Calculated properties

Within MACE-MPA-0 (machine-learned potential), V4GaGe in P4/mmm (remark: without LO-TO splitting) is found to have a top optical phonon of 251 cm-1. Within DFT-PBEsol, Pb4SSe2Te in R3m (remark: without LO-TO splitting) is found to have a top optical phonon of 222 cm-1. Within r2SCAN+rVV10, Se2TaTe2W in P3m1 (remark: without LO-TO splitting) is found to have a top optical phonon of 268 cm-1. Within DFT-r2SCAN, half-Heusler ZrNiGe in F-43m (+3% biaxial strain in the (001) plane, other dimensions held) (remark: without LO-TO splitting) is found to have a top optical phonon of 229 cm-1. Fr2I2K2O in I4/mmm was studied in PET-MAD-S 1.6 (machine-learned potential) (remark: without LO-TO splitting), where its top optical phonon equals 253 cm-1. Within PET-OMAD-S+D3(BJ) (machine-learned potential), BaCa3MgTe5 in Cm (remark: without LO-TO splitting) is found to have a top optical phonon of 221 cm-1. Within DFT-PBEsol, Cu5Pd in R32 (remark: without LO-TO splitting) is found to have a top optical phonon of 256 cm-1. Within r2SCAN+D3(BJ), magnesium metagermanate in P21/m (biaxially strained by +3.6% in the (001) plane) (remark: without LO-TO splitting) is found to have a top optical phonon of 829 cm-1. Measurements on unstrained MgGeO3 (R-3) find a highest zone-centre phonon of 722 cm⁻¹ (powder, Raman and infrared spectroscopy). Within DFT-r2SCAN, Cr5Pt in Cmmm (remark: doubtful; without LO-TO splitting) is found to have a top optical phonon of 278 cm-1. wurtzite GaAs in P63mc (-3% biaxial strain in the (11-20) plane) was studied in DFT-r2SCAN (remark: without LO-TO splitting), where its top optical phonon equals 283 cm-1. In the lab, GaAs (P63mc) shows a highest zone-centre phonon of 267 cm⁻¹ (nanostructure, Raman scattering at room temperature). Within PET-OMat-S (machine-learned potential), Ti2Ta2Ru in I4/mmm (on the lattice of Ti2Mo2Ru) (remark: without LO-TO splitting) is found to have a top optical phonon of 342 cm-1. Within DFT-PBEsol, LaAuZn in P-6m2 (remark: without LO-TO splitting) is found to have a top optical phonon of 170 cm-1. PtCoO2 in R-3m was studied in PET-OMAD-S (machine-learned potential) (remark: without LO-TO splitting), where its top optical phonon equals 709 cm-1. Measurements on it find a highest zone-centre phonon of 728 cm⁻¹ (delafossite, A1g, highest of Raman-active modes only, Raman scattering). Pd8Te in I4/mmm was studied in DFT-r2SCAN (remark: without LO-TO splitting), where its top optical phonon equals 184 cm-1. Within r2SCAN+rVV10, WOCl4 in I4 (remark: without LO-TO splitting) is found to have a top optical phonon of 821 cm-1. Within DFT-r2SCAN, AlCoNiTi in F-43m (remark: without LO-TO splitting) is found to have a top optical phonon of 337 cm-1. Pd3Sr2 in Immm was studied in DFT-PBEsol (remark: without LO-TO splitting), where its top optical phonon equals 193 cm-1. Ag2InGaSeTe3 in P1 was studied in MACE-MPA-0 (machine-learned potential) (remark: without LO-TO splitting), where its top optical phonon equals 197 cm-1. PtRhVW in Pmmm was studied in DFT-HSE06 (remark: without LO-TO splitting), where its top optical phonon equals 244 cm-1. Hg2Se3TeZn2 in P-4m2 was studied in DFT (LDA) (remark: without LO-TO splitting), where its top optical phonon equals 208 cm-1. Within DFT-PBEsol, AuBrO2Sr2 in R-3m (remark: without LO-TO splitting) is found to have a top optical phonon of 595 cm-1. Within DFT (LDA), Ba3O4Pt in I4/mmm (biaxially strained by -0.5% in the (001) plane) (remark: without LO-TO splitting) is found to have a top optical phonon of 670 cm-1. Within DFT-r2SCAN, AuCu3Pt2 in P4/mmm (remark: without LO-TO splitting) is found to have a top optical phonon of 206 cm-1. Within PET-OMat-S (machine-learned potential), Al2CuMn in P4/mmm (remark: doubtful: it relaxed to a cell whose proportions differ from the given one's by over 8%; without LO-TO splitting) is found to have a top optical phonon of 362 cm-1.